{"compound": "Si2CGe", "space_group": "R3m", "method": "GGA-PBE", "atomic volume [Å³/atom]": 15.5}
{"compound": "tetragonal barium metatitanate", "observed": "volume 12.85 Å³/atom (diffraction)", "method": "vdW-DF", "atomic volume [Å³/atom]": 14.0}
{"compound": "beta-trisilicon tetranitride", "system": "+2.4% [0001] uniaxial strain", "observed": "unstrained Si3N4 (P63/m): volume 10.42 Å³/atom (diffraction)", "method": "GFN1-xTB (tight binding)", "atomic volume [Å³/atom]": 11.5}
{"compound": "rock-salt lanthanum monosulphide", "observed": "volume 25.08 Å³/atom (diffraction)", "method": "GGA-PBEsol", "atomic volume [Å³/atom]": 24.4}
{"compound": "TiSnS4", "space_group": "P-3m1", "system": "at 3 GPa", "method": "PET-MAD-S 1.6+D3(BJ) (machine-learned potential)", "atomic volume [Å³/atom]": 19.7}
{"compound": "Li2BiNbO6", "space_group": "R-3", "method": "MACE-MPA-0+D3(BJ) (machine-learned potential)", "atomic volume [Å³/atom]": 11.6}
{"compound": "ordered NbS1.25Se0.75", "space_group": "P3m1", "system": "ε_biax = +1% in the (0001) plane", "method": "PBE+D3(BJ)", "atomic volume [Å³/atom]": 19.9}
{"compound": "copper (Cu)", "space_group": "Fd-3m", "observed": "Cu (Fm-3m): volume 11.49 Å³/atom (180 K, diffraction)", "method": "GGA-PBE", "atomic volume [Å³/atom]": 12.8}
{"compound": "α-nickel sulphide", "system": "ε_biax = +1.2% in the (0001) plane", "observed": "unstrained NiS (P63/mmc): volume 13.60 Å³/atom (diffraction)", "method": "GGA-PBE", "atomic volume [Å³/atom]": 13.6}
{"compound": "Ge2SbAlTe5", "space_group": "P3m1", "system": "under an applied pressure of 1 GPa", "method": "rev-vdW-DF2", "atomic volume [Å³/atom]": 27.8}
{"compound": "CdH2", "space_group": "Fm-3m", "method": "PET-OMAD-S (machine-learned potential)", "atomic volume [Å³/atom]": 10.2}
{"compound": "MoSiC2", "space_group": "P-4m2", "method": "MACE-MPA-0 (machine-learned potential)", "atomic volume [Å³/atom]": 11.6}